First-principles data

Task: estimate the revPBE result for AlLuO3 (space group #194).
Answer: V/N 12 A^3/atom

Q: What does rev-vdW-DF2 give for α-SnO?
A: The V/N is 18 A^3/atom.
Experiment gives SnO (P4/nmm) a volume of 17.46 Å³/atom (diffraction).

Q: What does MACE-MPA-0 (machine-learned potential) give for ordered InP0.5As0.5 (space group #160) ((11-20) plane strained biaxially by +2.4%)?
A: The V/N is 29 A^3/atom.

Task: estimate the EAM (force field) result for FeAl (space group Pm-3m) (+0.8% biaxial strain in the (001) plane).
Answer: V/N 14 A^3/atom
In the lab, unstrained FeAl (Pm-3m) shows a volume of 12.32 Å³/atom (diffraction).

Task: estimate the r2SCAN+D3(BJ) result for beta-Sn3N4 (space group #176) ((0001) plane strained biaxially by +3%).
Answer: V/N 17 A^3/atom

Task: estimate the r²SCAN result for Zn4GeSiO8 (space group I-4) (+2% uniaxial strain along [110]).
Answer: V/N 12 A^3/atom

Q: What does r2SCAN+D3(BJ) give for Se (space group #152)?
A: The V/N is 27 A^3/atom.
As measured, Se (P3121) has a volume of 27.26 Å³/atom (diffraction).

Task: estimate the PET-OMat-S (machine-learned potential) result for Al4Ru8Nb3Ti (space group #166) ((0001) plane strained biaxially by -1.2%).
Answer: V/N 14 A^3/atom

Q: What does SevenNet-l3i5 (machine-learned potential) give for Mg2PBr (space group #156) ((0001) plane strained biaxially by -2.4%)?
A: The V/N is 22 A^3/atom.

Q: What does r2SCAN+D3(BJ) give for alpha-Sn (space group Fd-3m)?
A: The V/N is 35 A^3/atom.
As measured, it has a volume of 34.19 Å³/atom (diffraction).

Q: What does PET-OMAD-S (machine-learned potential) give for W3Al (space group #166)?
A: The V/N is 15 A^3/atom.

Task: estimate the PBE result for SnGe6SeTe6 (space group #8).
Answer: V/N 28 A^3/atom